Calculated properties

* Co (space group Fm-3m): DFT (PBE) electronic density of states near the Fermi level (within about 0.2 eV) 1.178 states/eV per atom, average electron speed at the Fermi level 3.730 10⁵ m/s, spin polarisation near the Fermi level -73.53 %, shear modulus (VRH average) 103.5 GPa, E_Hill 267.2 GPa, elastic stiffness c11 296.4 GPa [measured: Young's modulus = 199.7 GPa (β (fcc), 298 K), C11 = 225 GPa (298 K); Co (P63/mmc): shear modulus = 76.532 GPa]